Simulation summary

- LaNi₂P₂ (space group I4/mmm), -2% uniaxial strain along [110]: DFT-PBEsol D(E) averaged from about 0.2 eV below to about 0.2 eV above E_F 0.398 states/eV per atom
- Mg₃FeSi₂O₈ (space group Pmc2₁), +2.25% uniaxial strain along [010], other dimensions held: DFT-PBEsol net spin moment 0.3 μB/atom
- LiCoO₂ (space group P4/mmm): rSCAN cell volume per atom 8 A^3/atom; vs observed: LiCoO2 (R-3m): volume 8.06 Å³/atom (diffraction)
- Ga₄B₂N₃Sb₃ (space group Cm): PET-MAD-S 1.6 (machine-learned potential) cell volume per atom 17 A^3/atom
- HfZr₃S₈ (space group Amm2): LAK calculated minimum direct band gap 1.470 eV
- cinnabar (HgS), -1.5% biaxial strain in the (10-10) plane: HSE06@PBE calculated energy band gap 1.9 eV; vs observed: unstrained HgS (P3221): band gap 2.0 eV
- MoSSe (space group P-6m2), -2.4% uniaxial strain along [1-100], other dimensions held: DFT (LDA) lowest zone-centre optic mode frequency (negative when imaginary) 33.97 cm-1
- ZrTa₂Mo₃C₆ (space group P2/m), +2.4% biaxial strain in the (001) plane: DFT-PBEsol D(E) averaged from about 0.4 eV below to about 0.4 eV above E_F 0.445 states/eV per atom, strain energy 21.57 meV per atom, mean in-plane stress (negative in compression) 12.76 GPa
- NaCl-type YBi: AM05 B_0 61 GPa
- MnCu₅ (space group P2/m), +2.25% uniaxial strain along [001], other dimensions held: DFT-PBE mean NN distance 2.588 Å, shortest Cu–neighbor distance in the first coordination shell 2.587 Å, maximum first-shell Cu–neighbour separation r_max 2.657 Å
- Cd₄ZnHgTe₆ (space group Pm), +1.5% uniaxial strain along [010]: Stillinger-Weber (force field) cell volume per atom 33 A^3/atom
- beta-NaS, at 2 GPa: DFT-PBEsol average electron effective mass 0.47 m_e
- PtMnFeO4 (space group Imma): PBE+U unit-cell parameter a 6.033 Å, b-axis lattice constant 6.290 Å, cell parameter along the c axis 9.044 Å
- PbSi₃ (space group P-4m2): revPBE cell volume per atom 25 A^3/atom
- α-cristobalite SiO2 (space group P41212), +1% uniaxial strain along [001]: HSE06@PBE calculated minimum direct band gap 7.396 eV; vs observed: unstrained SiO2 (P42/mnm): optical gap 8.75 eV (single crystal, 290 K, optical absorption threshold)
- GeSi₅N₈ (space group Pm): DFT (LDA) ΔE_f -1.3 eV atom⁻¹